DFT results

Formula & Space group & System & measured & Method & Remark & Result \\
\hline
La2PdIn2 & C2/m & (010) surface, 4.0 Å film & - & r²SCAN+SOC & - & γ$_{surf}$ 0.94 J m-2 \\
perovskite RhBiO$_{3}$ & - & (001) face, t$_{film}$ = 10.6 Å & - & r²SCAN & - & mean NN distance 2.054 Å; film thickness (nucleus to nucleus) 9.550 Å; shortest interatomic contact 1.986 Å \\
MoNi8 & I4/mmm & (100) surface, 3.7 Å film & - & AM05 & - & net magnetization 0.34 μ_B/atom \\
Mn$_{3}$NaO$_{6}$ & C2/m, No. 12 & - & - & r²SCAN & - & net magnetization 0.80 μ_B/atom \\
ZnCo$_{2}$Sc$_{2}$ & Immm, No. 71 & - & - & r²SCAN+rVV10 & - & ΔE$_{f}$ -0.25 eV per atom \\
NiRh$_{4}$Sr$_{2}$Sb$_{3}$ & C222, No. 21 & Ag-for-Rh substitution (Ag$_{\mathrm{Rh}}$) (site 2 of 3), 1-in-12 replacement & - & HSE & - & DOS within ~0.4 eV of E$_{F}$ 0.467 states/eV per atom; spin polarization P close to the Fermi level -8.27 %; total magnetic moment per cell 3.317 Bohr magnetons; largest atomic spin magnetic moment 1.335 Bohr magnetons \\
TlNiGaF6 & P312 & (11-20) surface, 10.4 Å film & - & HISS & - & largest atomic spin magnetic moment 1.818 Bohr magnetons \\
CuSbSe & Pnma, No. 62 & neutral Sb antisite on the Se site (Sb$_{\mathrm{Se}}$), 24-atom supercell & - & r²SCAN & - & mean outward relaxation of the nearest neighbours around the defect 0.105 Å; largest host-atom relaxation distance 0.161 Å \\
InMn$_{4}$Nb & F$\bar{4}$3m, No. 216 & Pb-for-In substitution (Pb$_{\mathrm{In}}$), 1-in-4 replacement & - & GGA-PBEsol & - & substitution energy 1.16 eV \\
MnZnSiO$_{5}$ & P$\bar{1}$, No. 2 & neutral Mn antisite on the Zn site (Mn$_{\mathrm{Zn}}$), 32-atom supercell & - & DD-r²SCANH & not the ground state & calculated widest DOS gap near the Fermi level E$_{F}$ 2.263 eV; calculated energy gap between occupied and unoccupied states 2.263 eV; total magnetic moment per cell 17 Bohr magnetons; largest atomic spin magnetic moment 4.260 Bohr magnetons \\
InRh$_{2}$Ta$_{2}$ & I4/mmm, No. 139 & (101) face, t$_{film}$ = 9.3 Å & - & TM & - & DOS within ~0.2 eV of E$_{F}$ 0.862 states/eV per atom \\
GaCl & C2/m, No. 12 & neutral Ga self-interstitial (Ga$_{\mathrm{i}}$), 32-atom supercell & - & rVV10 & - & largest host-atom relaxation distance 0.398 Å \\
La$_{3}$Ba$_{5}$S$_{8}$ & R$\bar{3}$m, No. 166 & Cs-for-Ba substitution (Cs$_{\mathrm{Ba}}$) (site 2 of 3), 1-in-10 replacement & - & HSEsol & - & DOS within ~0.4 eV of E$_{F}$ 0.259 states/eV per atom \\
GaCoMo & F$\bar{4}$3m, No. 216 & Re-for-Mo substitution (Re$_{\mathrm{Mo}}$), 1-in-8 replacement & - & r²SCAN & doubtful & substitution energy 0.83 eV \\
HgCd$_{5}$MgTe$_{7}$ & P1, No. 1 & neutral Hg antisite on the Cd site (Hg$_{\mathrm{Cd}}$) (site 2 of 5), 28-atom supercell & - & HSE & - & calculated widest DOS gap near the Fermi level E$_{F}$ 1.315 eV; calculated energy gap between occupied and unoccupied states 1.315 eV \\
WUC$_{2}$ & Pnma, No. 62 & - & - & PET-MAD-S 1.6 (machine-learned potential) & - & cell volume per atom 12.4 Å³ per atom \\
Sn$_{2}$SrSe$_{3}$ & P$\bar{3}$m1, No. 164 & (10$\bar{1}$0) face, t$_{film}$ = 11.1 Å & - & HSEsol & - & VBM depth below vacuum 5.17 eV \\
AgFrF$_{5}$ & C2/m, No. 12 & - & - & r²SCAN & - & ΔE$_{f}$ -1.68 eV per atom \\
NiRu$_{2}$Mo$_{3}$ & P$\bar{6}$m2, No. 187 & neutral Ru vacancy defect (v$_{\mathrm{Ru}}$), 54-atom supercell & - & r²SCAN & - & mean outward relaxation of the nearest neighbours around the defect -0.009 Å; largest host-atom relaxation distance 0.062 Å \\
ordered Sn$_{0.5}$Ge$_{0.5}$Pb$_{3}$ & P$\bar{4}$2m, No. 111 & - & - & SCAN & - & DOS within ~0.4 eV of E$_{F}$ 0.242 states/eV per atom \\
MgZr3Ru2 & P4/mmm & - & - & r²SCAN+rVV10 & - & DOS within ~0.4 eV of E$_{F}$ 0.486 states/eV per atom \\
Pd2Te3 & R-3c & (10-11) surface, 8.6 Å film & - & GGA-PBEsol & - & mean NN distance 2.599 Å; film thickness (nucleus to nucleus) 6.893 Å; shortest interatomic contact 2.559 Å \\
Pd$_{2}$ZrO$_{6}$ & P$\bar{3}$1m, No. 162 & - & - & GGA-PBEsol & doubtful & m$_{e}$* 0.81 m₀ \\
HfBa$_{2}$S$_{4}$ & P2$_{1}$/m, No. 11 & neutral Hf antisite on the Ba site (Hf$_{\mathrm{Ba}}$) (6-fold site), 28-atom supercell & - & LDA & doubtful: the moment doesn't fit the electron count, so bands are partly filled on this k-mesh & total magnetic moment per cell 1.296 Bohr magnetons; largest atomic spin magnetic moment 0.414 Bohr magnetons \\
TiOBr & Pmmn, No. 59 & Cl-for-Br substitution (Cl$_{\mathrm{Br}}$), 1-in-8 replacement & - & LDA & doubtful: the average over energy may be far from the value at the Fermi level itself, and can even change the other way & DOS within ~0.4 eV of E$_{F}$ 0.522 states/eV per atom \\
V$_{2}$Te$_{3}$ & R$\bar{3}$, No. 148 & - & - & r²SCAN & not the ground state & net magnetization 0.82 μ_B/atom \\
Sc4Pd2NiZn & R-3m & (11-20) surface, 4.6 Å film & - & PET-OMat-S (machine-learned potential) & - & γ$_{surf}$ 1.04 J m-2 \\
In$_{3}$S$_{4}$ & P$\bar{1}$, No. 2 & - & - & LDA & - & DOS within ~0.4 eV of E$_{F}$ 0.204 states/eV per atom \\
AlSr$_{2}$GeAs & P$\bar{1}$, No. 2 & neutral Sr vacancy defect (v$_{\mathrm{Sr}}$) (8-fold site), 30-atom simulation cell, with respect to the elemental phases & - & MS1 & doubtful: it includes the strain energy of another functional's geometry & E$_{f}$ 3.19 eV \\
WSe$_{2}$ & P$\bar{6}$m2, No. 187 & - & WSe2 (P-6m2): optical gap 1.65 eV (film, 1 layer, A exciton absorption peak) & HSE & - & calculated widest DOS gap near the Fermi level E$_{F}$ 1.597 eV; calculated energy gap between occupied and unoccupied states 1.597 eV \\
SnNi$_{2}$Pu$_{2}$ & P4/mbm, No. 127 & (100) face, t$_{film}$ = 7.0 Å & - & r²SCAN & not the ground state & net magnetization 2.12 μ_B/atom \\
Ca2NBr & R-3m & (11-20) surface, 5.5 Å film & - & r²SCAN & - & mean NN distance 2.475 Å; film thickness (nucleus to nucleus) 4.328 Å; shortest interatomic contact 2.199 Å \\